DFT results

Within DFT (PBEsol), TiRh (P4/nmm) is found to have a computed energy gap of 0.0 eV. In the lab, TiRh (phase not stated) shows a band gap of 0 eV (a metal, no gap).
Mg₂GeSiO₆ (Cc) (sheared by +3% between the [100] and [010] axes) was studied in DFT (PBEsol), where its computed energy gap equals 3.6 eV.
In2Al2GaSb5 (C2) was studied in DFT-LDA, where its computed energy gap equals 0.3 eV.
Within HSE06@PBE, MgCd₂ZnTe₄ (P3m1) is found to have a computed energy gap of 1.8 eV.
Within DFT (r2SCAN), Cd4SnSiO8 (F-43m) is found to have a computed energy gap of 1.1 eV.
zavaritskite (bismuth oxyfluoride) was studied in HSE06@PBE, where its computed energy gap equals 4.6 eV. As measured, BiOF (P4/nmm) has a band gap of 3.4 eV.
Within GW (G0W0 from PBE), 2H-tungsten diselenide (+1.6% biaxial strain in (0001), no Poisson relaxation) is found to have a computed energy gap of 1.2 eV. When unstrained WSe2 (P63/mmc) is measured, the band gap is 1.35 eV (295 K, optical absorption and photoresponse).
Within DFT (PBE), OsSnO (Pmn2₁) is found to have a computed energy gap of 0.2 eV.
A sheet of HfS₂ (hafnium disulfide) was studied in WC, where its computed energy gap equals 1.2 eV.
Within DFT (PBEsol), In3Al3P2Sb4 (P3m1) is found to have a computed energy gap of 0.0 eV.
LuAlZrO5 (Amm2) (at 6 GPa) was studied in hybrid DFT (HSE06), where its computed energy gap equals 5.3 eV.
Within PBE0@PBE, NaSbF₆ (sodium hexafluoroantimonate) (Fm-3m) (under uniaxial strain of -0.8% in the [110] direction) is found to have a computed energy gap of 8.2 eV.
Within GW (G0W0 from PBE), Mg₂ZrTiS₆ (R3) is found to have a computed energy gap of 2.1 eV.
Within DFT-LDA, ordered InP₀.₅As₀.₅ (P3m1) (+3% biaxial strain in (0001), no Poisson relaxation) (remark: doubtful: the gap is so narrow that the bands may be crossed or inverted) is found to have a computed energy gap of 0.0 eV.
ZrMoN2 (P3m1) (+1.12% shear strain between [0001] and [1-100]) was studied in DFT-LDA, where its computed energy gap equals 0.0 eV.
Si₂GeO₆ (C222) was studied in hybrid DFT (HSE06), where its computed energy gap equals 6.6 eV.
MgZn2S3 (Pmn21) was studied in HSE06@PBE, where its computed energy gap equals 3.6 eV.
K₂As₂SnS₆ (P-3) (under uniaxial strain of +0.75% in the [11-20] direction) was studied in HSE03, where its computed energy gap equals 1.9 eV. Experiment gives unstrained K2As2SnS6 (P-3) a band gap of 1.89 eV (powder, diffuse reflectance).
Within PBE0@PBE, a sheet of PbSeO₃ (lead selenite) (in-plane εxx = εyy = -0.75%) is found to have a computed energy gap of 5.7 eV.
Within DFT-LDA, wurtzite cadmium sulfide is found to have a computed energy gap of 0.8 eV. When CdS (P63mc) is measured, the band gap is 2.42 eV (wurtzite, at Γ).
A sheet of Ge₂CO₂ (in-plane εxx = εyy = +3%) was studied in GLLB-SC, where its computed energy gap equals 3.5 eV.
Ti₂Pt₂GeSi (R3m) was studied in PW91, where its computed energy gap equals 0.9 eV.
Within HSE06@PBE, WMoS₃Se (P3m1) (+2.4% biaxial strain in (0001), no Poisson relaxation) is found to have a computed energy gap of 1.1 eV.
Within SCAN, SnPbSi₆ (P-42m) is found to have a computed energy gap of 0.0 eV.